Calculations on monoclinic ordered K0.5Na0.5TlI2 [P2/m] with HSE yield a calculated band gap of 3.56 eV.
With HISS, we obtain for orthorhombic Ta2ZrMoC4 [Pmmm] a calculated band gap of 0.00 eV.
With r²SCAN, we obtain for trigonal ordered Mg0.125Cd0.5Hg0.375Te [P3m1] a calculated band gap of 0.40 eV.
Calculations on tetragonal Cs2ZnF5 [P4/mmm] with GGA-PBEsol yield a calculated band gap of 0.00 eV.
With GGA-PBEsol, we obtain for tetragonal Ta5Cu [P4/mmm] a calculated band gap of 0.00 eV.
Calculations on alpha-BeSO4 with HSE yield a calculated band gap of 8.99 eV.
With r2SCAN-L, we obtain for orthorhombic ordered In0.6Ga0.4P0.8As0.2 [Imm2] (-1.5% equibiaxial strain in (001)) a calculated band gap of 0.81 eV.
With MVS, we obtain for tetragonal Ag2AlBS4 [I-4] a calculated band gap of 2.87 eV.
With r²SCAN, we obtain for hexagonal SrLiAs [P6_3/mmc] a calculated band gap of 1.65 eV.
With LDA, we obtain for zinc-blende AlAs [F-43m] (+3% uniaxial strain along [110]) a calculated band gap of 1.20 eV. Experiment gives unstrained AlAs (cubic, F-43m) a band gap of 2.16 eV (indirect).
Calculations on monoclinic GaBiS2 [P2/c] (same cell size and shape as AlBiS2) with r²SCAN yield a calculated band gap of 0.00 eV.
With PBE0, we obtain for tetragonal ordered Mg0.25Cd0.25Hg0.5Se [I-42m] (+0.8% [100] uniaxial strain) a calculated band gap of 1.69 eV.
Calculations on orthorhombic ordered W0.5Mo1.5Nb [Cmmm] with LDA (VWN) yield a calculated band gap of 0.00 eV.
Calculations on triclinic VS2IBr [P-1] with HSE06+D3 yield a calculated band gap of 2.05 eV.
With HSE, we obtain for monoclinic Ag2Cu3Al2 [C2/m] a calculated band gap of 0.00 eV.
With LDA, we obtain for rhombohedral Al2O3 [R3m] (-1.2% equibiaxial strain in (10-10)) a calculated band gap of 4.31 eV. In the lab, unstrained Al2O3 (phase not stated) shows a band gap of 8.7 eV (approximate value).
With HSEsol, we obtain for tetragonal Dy2ScInO [P4/mmm] a calculated band gap of 0.00 eV.
Calculations on trigonal CaBiAsO6 [P312] with HSE yield a calculated band gap of 3.26 eV.
With evGW0@PBEsol, we obtain for monoclinic TlGaSSe [C2/m] a calculated band gap of 0.95 eV.
With HSE06+D3(BJ), we obtain for 3R-MoSSe [R3m] (+1.5% biaxial strain in the (0001) plane, other dimensions held) a calculated band gap of 1.12 eV. When MoSSe (P3m1) is measured, the optical gap is 1.68 eV (film, 1 layer, photoluminescence).
Calculations on tetragonal RuCo2GeSi2 [P4mm] with r²SCAN yield a calculated band gap of 0.00 eV.
Calculations on tetragonal Ti4Cr [I4/m] (+3% equibiaxial strain in (001)) with r²SCAN yield a calculated band gap of 0.00 eV.
With HSE, we obtain for tetragonal BaAu5Zn [I-4m2] a calculated band gap of 0.00 eV.
Calculations on tetragonal ScCo2Si2 [I4/mmm] with SCAN yield a calculated band gap of 0.00 eV.